We ran SevenNet-l3i5 (machine-learned potential) on Sr$_2$ScTaO$_6$ (Amm2, no. 38) (sheared by +1.8% between the [001] and [100] axes) and found that its energy relative to the unstrained structure is 0.903 meV per atom and its shear stress τ is 1.173 GPa.
When YScTaNbO$_8$ (P2, no. 3) (ε_[001] = -3.6%, uniaxial) is calculated with PBEsol, the cell volume per atom is 11.8 Å³ per atom.
In experiments on NiCl2 (R-3m), the volume is 20.31 Å³/atom (diffraction). When CdCl2-type NiCl$_2$ (R$\bar{3}$m, no. 166) is calculated with LDA, the cell volume per atom is 18.0 Å³ per atom.
We ran HSE06@PBE on a 2D slab of As$_2$Se$_3$ and found that its calculated lowest direct bandgap is 1.637 eV.
When AlN (Fm$\bar{3}$m, no. 225) (biaxial ε$_∥$ = -1%, (111) plane) is calculated with MACE-MPA-0 (machine-learned potential), the energy relative to the unstrained structure is 3.657 meV per atom and the mean in-plane stress σ$_∥$ (positive = tensile) is -7.260 GPa.
We ran r²SCAN on TaRuCN (P3m1, no. 156) and found that its density is 12.07 g cm⁻³, its average nearest-neighbour interatomic distance is 2.119 angstrom, its a-axis lattice constant is 2.944 angstrom, its unit-cell edge length c is 16.93 angstrom and its average of the 6 shortest interatomic distances from the Ru site is 2.188 angstrom.
When HfZr3Se8 (P-3m1) (+1.6% biaxial strain in the (0001) plane) is calculated with PBE+D3(BJ) (remark: doubtful: the gap is so narrow that the bands may be crossed or inverted), the calculated lowest direct bandgap is 0.256 eV.
We ran PBEsol on Ag2HgGeS4 (I-4) and found that its m$_e$* is 0.06 m_e.
We ran PBEsol on AgNaNiF$_4$ (I4mm, no. 107) and found that its E$_f$ is -1.65 eV atom⁻¹.
We ran Stillinger-Weber (force field) on HgCdSTe (R3m, no. 160) and found that its second-order elastic constant C$_{44}$ is 21.16 GPa, its VRH Poisson's ratio is 0.308, its v$_L$ (polycrystal) is 3.350 km s⁻¹, its transverse elastic wave velocity in the polycrystal is 1.764 km s⁻¹ and its θ$_D$ from elastic constants is 191.1 K.
When MgCd$_2$ZnTe$_4$ (I$\bar{4}$, no. 82) is calculated with HSE06@PBE, the calculated electronic band gap is 1.81 eV.
We ran SevenNet-0 (machine-learned potential) on Cs$_4$NiAs$_2$Cl$_{12}$ (R$\bar{3}$m, no. 166) and found that its bulk modulus B is 10 GPa.